According to PBEsol, RbIBr2 (space group P63/mmc) has an E_f of -1.11 eV per atom.
When CuInS2 (phase not stated) is measured, the band gap is 1.55 eV (77 K). According to revPBE0, CuAu-ordered copper indium sulfide (space group P-4m2) has a calculated electronic band gap of 1.86 eV.
According to r2SCAN, KHg2GaSe4 (space group I-4) has an E_f of -0.56 eV per atom.
According to PET-OMat-S (machine-learned potential), TaW3CN3 (space group Pmm2) has a shear modulus (VRH average) of 198.2 GPa, an aggregate Young's modulus Y (VRH) of 502.9 GPa, a Poisson's ratio (Hill) of 0.269, an aggregate compressional wave velocity VP of 6.367 km/s, a polycrystalline shear wave velocity of 3.581 km/s and an elastic-constant Debye temperature TD of 540.7 K.
Experiment gives PtTe2 (P-3m1) a formation enthalpy of -14 kcal/mol (298 K). According to LDA, platinum ditelluride (space group I4/mmm) (remark: doubtful: it includes the strain energy of another functional's geometry) has an E_f of 0.25 eV per atom.
At the TASK level, MgAu2GeO4 (space group I-4) (in the unit cell of MgAg2GeO4) shows a DOS within ~0.2 eV of EF of 0.318 states/eV per atom.
At the PBEsol level, K2NiF4-type barium orthostannate (sheared by +4.5% between the [001] and [100] axes) (remark: without LO-TO splitting) shows a highest phonon wavenumber at q = 0 (without LO–TO splitting) of 601 cm⁻¹.
At the PBEsol level, titanium mononitride (space group P63/mmc) (initialized in the NiAs-type phase) shows a resistivity–mean free path product in the basal plane of 14.79 10⁻¹⁶ Ω m², a (ρλ)_c of 6.377 10⁻¹⁶ Ω m² and a total energy with respect to the NaCl-type structure of 251.4 meV/atom.
According to r2SCAN, Ba2LuAsO6 (space group Fm-3m) has an E_f of -2.88 eV per atom.
According to HSE03, MgCd2ZnSe4 (space group R3m) (remark: without LO-TO splitting) has a highest phonon wavenumber at q = 0 (without LO–TO splitting) of 303 cm⁻¹.
At the r2SCAN level, Sr2RuGa (space group R3m) (at a pressure of 4.5 GPa) shows a V/N of 28.7 A^3/atom.
According to HSE06, CaRhNiSi2 (space group I-4m2) (-1.2% [110] uniaxial strain) has a lowest optical phonon frequency at Γ (imaginary shown as negative) of 174.1 cm⁻¹.
According to HSE06, Ti3Mn3Ir2RhSn3 (space group Imm2) has an excess enthalpy over a mechanical mixture of F-43m TiMnRhSn and F-43m TiMnIrSn of -0.377 meV/atom.
According to r²SCAN0, HfPdPb (space group F-43m) has a calculated minimum direct band gap of 2.548 eV.
According to r²SCAN+rVV10, B3N2As (space group R32) has a mass density of 2.834 g/cm³, a mean nearest-neighbour distance of 1.548 Å, an a of 4.418 Å, a unit cell dimension c of 28.16 Å and an average distance from the As site to its 3 nearest neighbors of 2.016 Å.
According to PBEsol, Mg2Zn3O5 (space group I-4m2) (-3% biaxial strain in the (001) plane) (remark: without LO-TO splitting) has a highest phonon wavenumber at q = 0 (without LO–TO splitting) of 644 cm⁻¹.
At the MVS level, BaRh2Cu3 (space group P6/mmm) shows a DOS within ~0.2 eV of EF of 0.710 states/eV per atom.
At the r2SCAN level, BaPdGa (space group P-6m2) shows a room-temperature resistivity of 45.2 uOhm cm.
In the lab, BaMg2Sb2 (P-3m1) shows a volume of 31.92 Å³/atom (diffraction). According to HSE06, BaMg2Sb2 (space group I4/mmm) has a V/N of 30.8 A^3/atom.
At the SevenNet-l3i5+D3(BJ) (machine-learned potential) level, Rb2KNbO4 (space group I-42m) shows a V/N of 23.5 A^3/atom.
At the mBEEF level, Hf2SbAsBi2 (space group P4mm) shows an excess enthalpy over a mechanical mixture of P4/nmm HfAsBi and P4/nmm HfSbBi of 32.55 meV/atom.
According to PBEsol, PbZn2HgS4 (space group I-42m) has a V/N of 23.9 A^3/atom.
At the HISS level, copper(I) tetracyanoborate (space group P-43m) (under biaxial strain of -0.8% in the (001) plane) shows a calculated electronic band gap of 5.47 eV.
According to r²SCAN+D4, Zn6S5Te (space group Cm) has a calculated minimum direct band gap of 1.373 eV.